Computed values

Task: estimate the DFT (PBEsol) result for CdCuZn2O4 (space group P2/m).
Answer: DOS within ~0.2 eV of E$_{F}$ 0.451 states/eV per atom

Task: estimate the LDA (VWN) result for Sr2FeWSe6 (space group Fm-3m).
Answer: DOS within ~0.2 eV of E$_{F}$ 0.823 states/eV per atom, spin polarization near the Fermi level -10.77 % and maximum local spin moment 2.872 μ_B

Task: estimate the r²SCAN+rVV10 result for TaMo2Se2Te4 (space group P3m1).
Answer: DOS within ~0.2 eV of E$_{F}$ 0.434 states/eV per atom

Q: What does AM05 give for IrCr$_{8}$ (space group I4/mmm) (uniaxially strained by -3% along [001])?
A: The DOS within ~0.2 eV of E$_{F}$ is 1.051 states/eV per atom.

Task: estimate the DFT (PBEsol) result for RuLuBa$_{2}$O$_{6}$ (space group P4/mmm) (using the Sr$_{2}$LuRuO$_{6}$ cell parameters).
Answer: DOS within ~0.2 eV of E$_{F}$ 0.417 states/eV per atom and maximum local spin moment 1.464 μ_B
Measurements on unstrained RuLuBa2O6 (Fm-3m) find an ordered moment of 2.06 μB (powder, for Ru, neutron diffraction).

Q: What does WC give for In$_{4}$CoPd (space group P4/mmm)?
A: The DOS within ~0.2 eV of E$_{F}$ is 0.637 states/eV per atom.

Q: What does DFT-LDA give for Ni$_{4}$PtCoMn$_{4}$ (space group P4/m) (remark: not the ground state)?
A: The DOS within ~0.2 eV of E$_{F}$ is 1.414 states/eV per atom, the spin polarization near the Fermi level is 30.26 % and the maximum local spin moment is 1.789 μ_B.

Q: What does MGGAC give for CoCuYGe$_{2}$ (space group I$\bar{4}$m2)?
A: The DOS within ~0.2 eV of E$_{F}$ is 0.273 states/eV per atom, the spin polarization near the Fermi level is 1.15 % and the maximum local spin moment is 1.640 μ_B.

Task: estimate the HSE06 hybrid DFT result for FeMnYGe$_{2}$ (space group I$\bar{4}$m2) (ε$_{biax}$ = +1.5% in the (001) plane, all other strains zero).
Answer: DOS within ~0.2 eV of E$_{F}$ 0.396 states/eV per atom, spin polarization near the Fermi level -28.27 % and maximum local spin moment 3.630 μ_B

Task: estimate the HSE06 hybrid DFT result for CaMgAg2Al2 (space group P-3m1).
Answer: DOS within ~0.2 eV of E$_{F}$ 0.316 states/eV per atom

Q: What does DFT (PBEsol) give for WSi (space group P213) (+3% uniaxial strain along [111])?
A: The DOS within ~0.2 eV of E$_{F}$ is 0.597 states/eV per atom, the E$_{strain}$ is 13.42 meV/atom and the uniaxial stress (+ tensile, − compressive) is 10.00 GPa.

Q: What does DFT (PBEsol) give for CuO (space group P42/mmc) (+4.5% shear strain between [001] and [100])?
A: The DOS within ~0.2 eV of E$_{F}$ is 0.546 states/eV per atom, the average Fermi velocity is 3.040 10⁵ m/s, the E$_{strain}$ is 0.612 meV/atom and the shearing stress (τ) is 0.446 GPa.